Simulation summary

DFT-PBEsol run on Zr3N4 (I-43d, cubic) (remark: without LO-TO splitting) finished: top optical phonon = 762 cm-1
RPBE run on zinc-blende SnGe, +3% biaxial strain in the (001) plane (remark: without LO-TO splitting) finished: top optical phonon = 203 cm-1
PBE+D3(BJ) run on 2H-WSe2, at 1.5 GPa (remark: without LO-TO splitting) finished: top optical phonon = 309 cm-1; vs experimental value: WSe2 (P63/mmc) at ambient pressure: highest zone-centre phonon 310 cm⁻¹ (resonant Raman scattering)
DFT (r2SCAN) run on Ca4SbBiO (I4mm, tetragonal) (remark: without LO-TO splitting) finished: top optical phonon = 326 cm-1
DFT-PBEsol run on LaScO3 (P3m1, trigonal), on the lattice of LaYO3 (remark: without LO-TO splitting) finished: top optical phonon = 580 cm-1
PET-MAD-S 1.6 (machine-learned potential) run on In2BAl2As5 (R3m) (remark: without LO-TO splitting) finished: top optical phonon = 625 cm-1
PBE+D3(BJ) run on InAlPAs (R3m, rhombohedral) (remark: without LO-TO splitting) finished: top optical phonon = 383 cm-1
DFT (r2SCAN) run on YScInN3 (I4mm, tetragonal), -1% biaxial strain in the (100) plane (remark: without LO-TO splitting) finished: top optical phonon = 610 cm-1
SevenNet-0 (machine-learned potential) run on KLiNb2Se4 (P-3m1, trigonal) (remark: without LO-TO splitting) finished: top optical phonon = 276 cm-1
PET-OMat-S (machine-learned potential) run on Ga4AlP2As3 (R3m) (remark: without LO-TO splitting) finished: top optical phonon = 423 cm-1
PET-OMat-S (machine-learned potential) run on BeNi (Pm-3m) (remark: without LO-TO splitting) finished: top optical phonon = 487 cm-1
PET-OMAD-S (machine-learned potential) run on Ir2GaSn (P-6m2) (remark: without LO-TO splitting) finished: top optical phonon = 193 cm-1
rev-vdW-DF2 run on hcp Pd, +2.25% shear strain between [1-100] and [0001] (remark: without LO-TO splitting) finished: top optical phonon = 219 cm-1
DFT-PBE run on RuNiAl2 (P4/mmm, tetragonal) (remark: without LO-TO splitting) finished: top optical phonon = 371 cm-1
PET-MAD-S 1.6 (machine-learned potential) run on SnAlS2F (P4/mmm, tetragonal) (remark: without LO-TO splitting) finished: top optical phonon = 510 cm-1
PET-OMAD-S (machine-learned potential) run on TiGe (F-43m, cubic), on the lattice of PbGe (remark: without LO-TO splitting) finished: top optical phonon = 147 cm-1
PET-MAD-S 1.6 (machine-learned potential) run on NbSiCSn (P3m1, trigonal) (remark: without LO-TO splitting) finished: top optical phonon = 791 cm-1
GFN1-xTB (tight binding) run on GaAlAs2 (P3m1, trigonal), +2% biaxial strain in the (0001) plane (remark: without LO-TO splitting) finished: top optical phonon = 313 cm-1
DFT-PBEsol run on LaBi2O4Cl (P4/mmm, tetragonal), +2.25% shear strain between [110] and [001] (remark: without LO-TO splitting) finished: top optical phonon = 506 cm-1
DFT-PBE run on t-HfO2 (remark: without LO-TO splitting) finished: top optical phonon = 657 cm-1; vs experimental value: HfO2 (P21/c): highest zone-centre phonon 773 cm⁻¹ (Raman scattering)
DFT-PBEsol run on Sc2O3 (R-3c), on the lattice of Ga2O3 (remark: without LO-TO splitting) finished: top optical phonon = 800 cm-1; vs experimental value: unstrained Sc2O3 (Ia-3): highest zone-centre phonon 669 cm⁻¹ (powder, Raman)
DFT (r2SCAN) run on TaN (P6_3/mmc, hexagonal) (remark: without LO-TO splitting) finished: top optical phonon = 681 cm-1
PBEsol+D3(BJ) run on MgHgZn2O4 (P3m1, trigonal) (remark: without LO-TO splitting) finished: top optical phonon = 611 cm-1
PET-MAD-S 1.6 (machine-learned potential) run on CdHgS2 (P3m1, trigonal) (remark: without LO-TO splitting) finished: top optical phonon = 288 cm-1